Calculated properties

Q: What does LAK give for AuSr$_2$O$_2$I in No. 166?
A: The average electron effective mass is 0.61 mₑ.

Task: estimate the AM05 result for SnMnSr in No. 129 (at 2 GPa).
Answer: magnetization M 0.00 μB/atom

Q: What does HSEsol give for C$_6$N$_6$O$_3$ in No. 14 (at 4 GPa)?
A: The calculated E$_g$^dir is 4.800 eV.

Q: What does HSE06 give for rhombohedral BN (at 6 GPa)?
A: The calculated E$_g$^dir is 6.187 eV.
When BN (hexagonal layered, P63/mmc) is measured, the smallest direct gap is 6.36 eV (film, 300 K, photocurrent excitation spectroscopy).

Q: What does SevenNet-0 (machine-learned potential) give for Al$_3$Np in No. 221 (+3% uniaxial strain along [110]) (remark: not the ground state)?
A: The volume per atom is 19.4 A^3/atom.

Q: What does r2SCAN give for Ni$_4$PtCo$_3$ in No. 8?
A: The average DOS within approximately ±0.2 eV of the Fermi level is 0.880 states/eV per atom, the DOS spin polarization near E$_F$ is -67.52 % and the highest spin moment of any atom is 2.006 μ_B.

Task: estimate the PBEsol result for Pt$_3$Ir$_2$ in No. 166.
Answer: volume per atom 14.6 A^3/atom

Q: What does PBEsol give for Zn$_2$TlNaP$_2$ in No. 164?
A: The m$_h$* (harmonic average over directions) is 0.193 mₑ, the Voigt–Reuss–Hill shear modulus is 27.97 GPa, the polycrystalline Young's modulus (Hill) is 69.95 GPa, the elastic stiffness constant C$_{11}$ is 136.4 GPa and the elastic stiffness constant C$_{12}$ is 47.19 GPa.

Q: What does MACE-MPA-0 (machine-learned potential) give for CrNb$_{10}$ in No. 12?
A: The incompressibility is 180 GPa.

Q: What does PET-OMAD-S (machine-learned potential) give for AgBGe$_4$N$_4$ in No. 215?
A: The volume per atom is 30.0 A^3/atom.

Task: estimate the PBEsol result for Hg3ZnTe4 in Pc.
Answer: heat of formation -0.22 eV atom⁻¹

Q: What does MS1 give for Zn2Pb3SnS6 in P3m1 (on the lattice of Cd2Pb3SnS6)?
A: The calculated E$_g$^dir is 0.571 eV.

Task: estimate the r2SCAN+rVV10 result for 1T-MnTe$_2$.
Answer: incompressibility 36 GPa
Experimentally, MnTe2 (Pa-3) has a bulk modulus of 34.6 GPa (high-pressure neutron powder diffraction).

Task: estimate the PBE0 result for trirutile Ta$_2$NiO$_6$.
Answer: calculated electronic band gap 5.03 eV

Task: estimate the OFR2 result for RuTa$_5$Ge$_2$ in No. 115 (remark: doubtful: it includes the strain energy of another functional's geometry).
Answer: heat of formation -0.25 eV atom⁻¹

Q: What does r2SCAN+rVV10 give for Sn$_5$S$_3$Te$_2$ in No. 71?
A: The volume per atom is 27.1 A^3/atom.